First-principles data

NiPtSi$_2$ (Pmc2$_1$) | r²SCAN | volume: 13.5 Å³/atom
ordered W$_{0.5}$Mo$_{0.5}$C (Imm2) | GGA-PBE | volume: 10.4 Å³/atom
rosiaite-type lead metaantimonate | r2SCAN+rVV10 | volume: 14.5 Å³/atom; vs expt.: volume 14.49 Å³/atom (diffraction)
ordered Ta$_{0.5}$Nb$_{0.5}$Ru (P4/mmm) | PET-OMat-S (machine-learned potential) | volume: 16.2 Å³/atom
zinc telluride | GGA-PBE | volume: 29.3 Å³/atom; vs expt.: volume 28.08 Å³/atom (diffraction)
AlIn$_2$N$_4$Y (Cm) | GGA-PBEsol | volume: 11.9 Å³/atom
Al$_3$AuCo$_2$CuIn$_3$ (Pm) | GGA-PBE | volume: 17.4 Å³/atom
GaAlAs2 (Cm) | GGA-PBEsol | volume: 23.0 Å³/atom
CN$_3$Zr$_4$ (C2/m) | SevenNet-0 (machine-learned potential) | volume: 12.5 Å³/atom
MoS$_2$Te$_2$W (Cm) | PET-OMat-S+D3(BJ) (machine-learned potential) | volume: 21.4 Å³/atom
HfNb$_2$O$_8$W (Pmmm) | GGA-PBEsol | volume: 11.7 Å³/atom
NaBiSeS (I41md) | LDA | volume: 23.6 Å³/atom
double perovskite barium nickel tungstate | GGA-PBEsol | volume: 12.8 Å³/atom; vs expt.: volume 13.11 Å³/atom (diffraction)
Al$_2$GaNP$_2$ (Imm2) | PET-OMAD-S (machine-learned potential) | volume: 16.7 Å³/atom
Al2PAs (Cm) | r²SCAN | volume: 21.7 Å³/atom
RuTiO4 (Cmmm) | GGA-PBE | volume: 10.8 Å³/atom
akimotoite (magnesium metasilicate) | GGA-PBE | volume: 9.0 Å³/atom; vs expt.: volume 8.75 Å³/atom (diffraction)
TlNaF2 (R-3m) | LDA | volume: 15.3 Å³/atom
InN$_3$Sc$_2$ (C2/m) | GGA-PBEsol | volume: 11.6 Å³/atom
rock-salt SnAs (Fm-3m) | GGA-PBEsol | volume: 23.4 Å³/atom
potassium chloroaurate (I4/mcm) | LDA | volume: 25.8 Å³/atom; vs expt.: KAuCl4 (P21/c): volume 27.61 Å³/atom (diffraction)
KLaO$_6$Ti$_2$ (I$\bar{4}$2m) | LDA | volume: 11.4 Å³/atom
TaNb3N4 (P-6m2) | GGA-PBEsol | volume: 10.4 Å³/atom
AgAu$_3$ (C2/m) | EAM (force field) | volume: 16.8 Å³/atom